Crystal & Symmetry & Case & experiment & Theory & Remark & Volume per atom [Å³ per atom] \\
\hline
Ag5Ti2F13 & C2/m & +0.5% biaxial strain in the (001) plane & - & PBE & - & 14.6 \\
Nb2W3C2N3 & No. 6 & - & - & SevenNet-l3i5 (machine-learned potential) & - & 10.7 \\
wurtzite AlN & No. 186 & - & volume = 10.43 Å³/atom (diffraction) & revTPSS & - & 10.5 \\
Ti2NbAlC2 & No. 156 & - & - & PBE & - & 13.0 \\
Li4Cl3Br & Cmmm & - & - & vdW-DF2 & - & 18.9 \\
hcp Cu & No. 194 & biaxially strained by +1% in the (11-20) plane & unstrained Cu (Fm-3m): volume = 11.81 Å³/atom (diffraction) & MEAM (force field) & - & 11.9 \\
NiAgCu2 & P2 & - & - & EAM (force field) & - & 13.4 \\
TaSiC2 & No. 186 & - & - & PBEsol & - & 12.2 \\
Ge2SbAsTe5 & P3m1 & - & - & LDA & - & 26.9 \\
Cd5S3Se2 & No. 160 & biaxially strained by -1% in the (11-20) plane & - & Stillinger-Weber (force field) & - & 25.6 \\
W2Mo & No. 69 & uniaxial [010] strain of -0.75% & - & PBEsol & - & 15.6 \\
Sr2RuPbO6 & No. 87 & - & - & MACE-MPA-0 (machine-learned potential) & - & 14.5 \\
Ga2TeS & No. 69 & - & - & PET-OMAD-S (machine-learned potential) & - & 23.6 \\
NbPtNi & No. 44 & - & - & LDA & - & 13.9 \\
InAlSb2 & No. 160 & biaxially strained by +0.75% in the (0001) plane & - & PBEsol & - & 32.2 \\
MgZnO2 & No. 166 & uniaxial [11-20] strain of +1% & - & MACE-MPA-0 (machine-learned potential) & - & 10.0 \\
AgAu2Sn & F-43m & - & - & PET-MAD-S 1.6 (machine-learned potential) & - & 19.2 \\
tetragonal PbTiO3 & - & - & volume = 12.62 Å³/atom (298 K, diffraction) & PBEsol & - & 12.6 \\
Al4C2Sn & R3m & - & - & PET-OMat-S (machine-learned potential) & - & 15.8 \\
ReW2O9 & No. 164 & uniaxial [11-20] strain of -3% & - & SCAN & - & 13.4 \\
Sc4InN5 & R-3m & +0.75% uniaxial strain along [11-20] & - & PBEsol & - & 11.5 \\
Au2AsPO8 & No. 5 & - & - & MACE-MPA-0 (machine-learned potential) & doubtful: it relaxed to a cell whose proportions differ from the given one's by over 8% & 16.3 \\
TiTaCu2 & Pmm2 & - & - & RPBE & - & 15.4 \\
ZrTiO4 & No. 115 & pressurized to 6 GPa & - & PET-MAD-S 1.6 (machine-learned potential) & - & 10.3 \\
CuPbAs & P42/mmc & - & - & PBEsol & - & 25.8 \\
IrPd3 & No. 187 & pressurized to 2 GPa & - & PET-OMat-S (machine-learned potential) & - & 14.9 \\
Cu2TaCo3 & No. 8 & - & - & PBEsol & - & 11.8 \\
L12 ScAl3 & - & - & - & LDA & - & 16.3 \\
Co2Ni2VGe & No. 156 & pressurized to 5 GPa & - & PET-MAD-S 1.6 (machine-learned potential) & - & 10.8 \\
Ga5AlN6 & No. 8 & biaxially strained by -1.2% in the (001) plane & - & PET-OMAD-S (machine-learned potential) & - & 11.0 \\
W4C3Si5 & Cm & - & - & PBE & - & 12.4 \\
Ga2TeSe & No. 187 & pressurized to 1 GPa & - & r2SCAN+D3(BJ) & - & 26.4 \\